formula, symmetry, case, experimental value, theory, volume [Å3/atom]
RuIr₂, "P3̄m1, #164", -, -, PBEsol, 13.8
In₂GaAsSb₂, "P4̄m2, #115", at 6 GPa, -, r2SCAN, 28.0
Cd₂HgZn₂Se₅, "R3m, #160", -, -, PET-OMAD-S+D3(BJ) (machine-learned potential), 25.1
Ta2ZnGa3, R-3m, -, -, r²SCAN+SOC, 15.0
ZrTiC₂, "P3̄m1, #164", -, -, r2SCAN, 11.5
MgVAsO₂F₈, "Cm, #8", -, -, PET-OMat-S+D3(BJ) (machine-learned potential), 14.5
wurtzite silicon carbide, -, +2.4% biaxial strain in the (11-20) plane, unstrained SiC (P63mc): volume 10.34 Å³/atom (diffraction), PET-MAD-S 1.6 (machine-learned potential), 10.8
Ta₆AlSn, "Pm3̄, #200", -, -, MACE-MPA-0 (machine-learned potential), 18.0
Ag₃AsSe₄, "P4̄3m, #215", -1.6% biaxial strain in the (111) plane, -, HISS, 26.0
Y2Si2O7, Fd-3m, -, "Y2Si2O7 (C2/m): volume 12.92 Å³/atom (280 K, diffraction)", OFR2, 10.1
Y2O2Se, P-3m1, -3% uniaxial strain along [11-20], -, PBEsol, 16.7
Ti₂V₃Mn, "R3̄m, #166", -, -, PET-OMat-S (machine-learned potential), 14.3
Sr₂Ni₂Ru₂SiGe₃, "C2, #5", -, -, r2SCAN, 18.3
Zn₇Al, "Fm3̄m, #225", -, -, r2SCAN, 14.6
Li₂RaGeSe₄, "I4̄2m, #121", +1.6% biaxial strain in the (001) plane, -, B3PW91, 27.5
HgZn₃Se₄, "P4̄3m, #215", -, -, r2SCAN, 24.3